Simulation summary

According to BLYP, TiCu4Te4 (I-42m) (uniaxial strain ε = +1.5% along [110]) has a calculated smallest direct gap of 1.173 eV.

According to BLYP+D3(BJ), CaBi2O6 (P-31m) (-1% biaxial strain in the (0001) plane) has a calculated smallest direct gap of 0.540 eV.

At the SOGGA level, AlAuSeTe (I212121) shows a calculated smallest direct gap of 0.210 eV.

At the DD-r²SCANH level, Ge2Y2S5 (P-3m1) shows a calculated smallest direct gap of 1.506 eV.

At the GW (G0W0 from PBE) level, Ca4AsSbO (I4mm) (+1.6% biaxial strain in (100), no Poisson relaxation) shows a calculated smallest direct gap of 2.459 eV.

According to HSE12s, Ag2SrSe2 (I4/mmm) has a calculated smallest direct gap of 1.383 eV and a median energy of the optical transitions of 4.811 eV.

At the r²SCAN+D3(BJ) level, CaMgBa2Se4 (P2/m) shows a calculated smallest direct gap of 2.196 eV.

According to QSGW, rutile SnO2 (uniaxial [001] strain of +3.6%, laterally clamped) has a calculated smallest direct gap of 3.280 eV. Measurements on unstrained SnO2 (rutile, P42/mnm) find a band gap of 3.8 eV (powder, UV-vis-NIR diffuse reflectance).

At the mTASK level, Ga4PBiSb2 (Pmm2) (remark: doubtful: the gap is so narrow that the bands may be crossed or inverted) shows a calculated smallest direct gap of 0.110 eV.

According to r²SCAN+SOC, Ga2S2Te (Cc) (uniaxial strain ε = +3% along [100]) has a calculated smallest direct gap of 2.105 eV.

At the GW (G0W0 from HSE06) level, CaCdAsH (P63mc) shows a calculated smallest direct gap of 2.324 eV.

At the LDA level, ordered Ta0.5Nb0.5VO5 (Amm2) shows a calculated smallest direct gap of 1.504 eV.

According to DD-PBE0, Ca2MgSbBi (Cmc21) has a calculated smallest direct gap of 1.129 eV.

According to HSE06+D3(BJ), TeSe3O8 (Ama2) (uniaxial strain ε = -3% along [010]) has a calculated smallest direct gap of 4.897 eV, an energy relative to the unstrained cell of 1.382 meV/atom and a uniaxial stress, positive in tension of -1.032 GPa.

According to HSE06, In2GaAlP3As (Cm) (on the lattice of In2GaAlP3Sb) has a calculated smallest direct gap of 1.381 eV.

According to M06-2X, TiCa2GeO6 (Fm-3m) has a calculated smallest direct gap of 8.140 eV.

At the vdW-DF-cx level, PtS2Cl2 (C2/m) (+1.6% uniaxial strain along [010]) shows a calculated smallest direct gap of 0.847 eV.

According to PBEsol, VNO (P21/c) has a calculated smallest direct gap of 0.641 eV.

At the QSGW level, NbInO4 (Cmmm) shows a calculated smallest direct gap of 4.644 eV.

At the PBE0 level, LaAlSe2 (P21) shows a calculated smallest direct gap of 1.954 eV, a shear modulus (Hill average) of 38.24 GPa, a Young's modulus (Hill average) of 93.49 GPa, a Poisson's ratio (Hill average) of 0.223, a longitudinal speed of sound in a polycrystal of 4.450 km/s and a transverse speed of sound in a polycrystal of 2.658 km/s.

At the rVV10 level, SnHf2S2Se4 (P3m1) (uniaxial strain ε = -1% along [11-20]) shows a calculated smallest direct gap of 1.127 eV.

At the DD-RSH-CAM level, GePbS4 (I-4) shows a calculated smallest direct gap of 2.317 eV.

At the M11-L level, ordered Mg0.25Zn0.75S0.5Se0.5 (P3m1) (in the CdZn3S2Se2 lattice) shows a calculated smallest direct gap of 1.905 eV.

According to HSE06, PbB2GeO6 (R-3) (in the CaB2GeO6 lattice) has a calculated smallest direct gap of 5.902 eV.

According to HISS, GaB4P4Sb (I-4) has a calculated smallest direct gap of 2.727 eV.

According to HSE06, ordered Hg0.8Mg0.2Se0.4Te0.6 (Imm2) has a calculated smallest direct gap of 0.280 eV.

According to CAM-B3LYP, BiMgRb (P4/nmm) has a calculated smallest direct gap of 3.273 eV.

According to r²SCANh, B3As2Sb (Imm2) has a calculated smallest direct gap of 2.087 eV.

At the r²SCANh level, CsNaCd2As2 (P-3m1) shows a calculated smallest direct gap of 0.813 eV.

At the mBJ level, ordered AlP0.5As0.5 (P3m1) (uniaxial strain ε = +3% along [0001]) shows a calculated smallest direct gap of 2.806 eV.

According to r²SCANh, CdAg2GeS2Se2 (Fmm2) has a calculated smallest direct gap of 1.090 eV.

According to HSE06, BiRb2IO6 (Fm-3m) (remark: doubtful: two programs disagree under PBEsol) has a calculated smallest direct gap of 3.068 eV.